First-principles data

Q: What does optB86b-vdW give for GaGe in F-43m (remark: without LO-TO splitting)?
A: The highest phonon wavenumber at q = 0 (without LO–TO splitting) is 194 1/cm.

Q: What does GGA-PBEsol give for monoclinic Be3O4Zn in Pm, #6 (remark: without LO-TO splitting)?
A: The highest phonon wavenumber at q = 0 (without LO–TO splitting) is 872 1/cm.

Q: What does PET-OMAD-S (machine-learned potential) give for tetragonal ordered AlP0.5Sb0.5 in P-4m2, #115 ([110]–[001] shear strain: +1.2%) (remark: without LO-TO splitting)?
A: The highest phonon wavenumber at q = 0 (without LO–TO splitting) is 386 1/cm.

Q: What does PET-OMAD-S (machine-learned potential) give for PNbAs2I2 in Imm2 (remark: without LO-TO splitting)?
A: The highest phonon wavenumber at q = 0 (without LO–TO splitting) is 330 1/cm.

Q: What does PET-OMat-S (machine-learned potential) give for Ti2NbC2N in I4mm (remark: without LO-TO splitting)?
A: The highest phonon wavenumber at q = 0 (without LO–TO splitting) is 643 1/cm.

Q: What does GGA-PBEsol give for orthorhombic As2LaLiV in Pmmm, #47 (remark: without LO-TO splitting)?
A: The highest phonon wavenumber at q = 0 (without LO–TO splitting) is 478 1/cm.

Task: estimate the r2SCAN+D3(BJ) result for wurtzite aluminum antimonide (remark: without LO-TO splitting).
Answer: highest phonon wavenumber at q = 0 (without LO–TO splitting) 331 1/cm
When AlSb (F-43m) is measured, the highest zone-centre phonon is 319 cm⁻¹ (infrared reststrahlen reflectivity).

Task: estimate the SevenNet-0+D3(BJ) (machine-learned potential) result for trigonal ordered WS0.5Se0.5Te in P3m1, #156 ((0001) biaxial strain, ε = +1.5%) (remark: without LO-TO splitting).
Answer: highest phonon wavenumber at q = 0 (without LO–TO splitting) 318 1/cm

Task: estimate the PET-MAD-S 1.6 (machine-learned potential) result for GaAlAsSb in R3m (remark: without LO-TO splitting).
Answer: highest phonon wavenumber at q = 0 (without LO–TO splitting) 329 1/cm

Task: estimate the MACE-MPA-0 (machine-learned potential) result for tetragonal Ge2HfO6Sn in P4/mmm, #123 (remark: without LO-TO splitting).
Answer: highest phonon wavenumber at q = 0 (without LO–TO splitting) 805 1/cm

Task: estimate the GGA-PBE result for tetragonal ordered Ta0.5Nb0.5Se4 in P422, #89 (remark: without LO-TO splitting).
Answer: highest phonon wavenumber at q = 0 (without LO–TO splitting) 252 1/cm

Q: What does DFT-LDA give for zinc-blende AlP in F-43m (remark: without LO-TO splitting)?
A: The highest phonon wavenumber at q = 0 (without LO–TO splitting) is 439 1/cm.
Experimentally, AlP (F-43m) has a zone-centre TO phonon of 439.4 cm⁻¹ (zincblende, single crystal).

Task: estimate the GFN1-xTB (tight binding) result for rock-salt indium(III) phosphide (remark: without LO-TO splitting).
Answer: highest phonon wavenumber at q = 0 (without LO–TO splitting) 237 1/cm
Measurements on InP (zinc blende (B3), F-43m) find a highest zone-centre phonon of 306.9 cm⁻¹ (confocal micro-Raman).

Q: What does GFN1-xTB (tight binding) give for hexagonal Mo3ReS8 in P-6m2, #187 (remark: doubtful: it relaxed to a cell whose proportions differ from the given one's by over 8%; without LO-TO splitting)?
A: The highest phonon wavenumber at q = 0 (without LO–TO splitting) is 403 1/cm.

Q: What does PET-OMat-S (machine-learned potential) give for rhombohedral ordered TiGe0.25Si0.75 in R3, #146 (remark: without LO-TO splitting)?
A: The highest phonon wavenumber at q = 0 (without LO–TO splitting) is 381 1/cm.

Q: What does SevenNet-l3i5 (machine-learned potential) give for rhombohedral ordered AlIn0.5Ga0.5O3 in R3, #146 (remark: without LO-TO splitting)?
A: The highest phonon wavenumber at q = 0 (without LO–TO splitting) is 670 1/cm.

Q: What does r2SCAN+rVV10 give for WMoS2Te2 in P-6m2 (remark: without LO-TO splitting)?
A: The highest phonon wavenumber at q = 0 (without LO–TO splitting) is 413 1/cm.

Q: What does DFT-LDA give for Al4PAs3 in Amm2 (+5.4% shear strain between [001] and [010]) (remark: without LO-TO splitting)?
A: The highest phonon wavenumber at q = 0 (without LO–TO splitting) is 418 1/cm.

Task: estimate the Stillinger-Weber (force field) result for wurtzite zinc sulphide in P6_3mc, #186 ([11-20]–[1-100] shear strain: +3.6%) (remark: without LO-TO splitting).
Answer: highest phonon wavenumber at q = 0 (without LO–TO splitting) 473 1/cm
Experiment gives unstrained ZnS (F-43m) a highest zone-centre phonon of 277 cm⁻¹ (Raman scattering at room temperature).

Task: estimate the GFN1-xTB (tight binding) result for Ge3Si5 in Cm (+0.75% uniaxial strain along [100]) (remark: without LO-TO splitting).
Answer: highest phonon wavenumber at q = 0 (without LO–TO splitting) 439 1/cm

Q: What does PET-OMat-S (machine-learned potential) give for orthorhombic Co3Pd2RuSi3 in Amm2, #38 (remark: without LO-TO splitting)?
A: The highest phonon wavenumber at q = 0 (without LO–TO splitting) is 405 1/cm.

Q: What does MACE-MPA-0 (machine-learned potential) give for tetragonal aluminium phosphate (AlPO4) in I-4, #82 (remark: without LO-TO splitting)?
A: The highest phonon wavenumber at q = 0 (without LO–TO splitting) is 1085 1/cm.

Task: estimate the vdW-DF2 result for MnBr2 in P-3m1 (remark: not the ground state; without LO-TO splitting).
Answer: highest phonon wavenumber at q = 0 (without LO–TO splitting) 197 1/cm

Q: What does GGA-PBE give for rhombohedral ordered ZnSe0.5Te0.5 in R3m, #160 (remark: without LO-TO splitting)?
A: The highest phonon wavenumber at q = 0 (without LO–TO splitting) is 199 1/cm.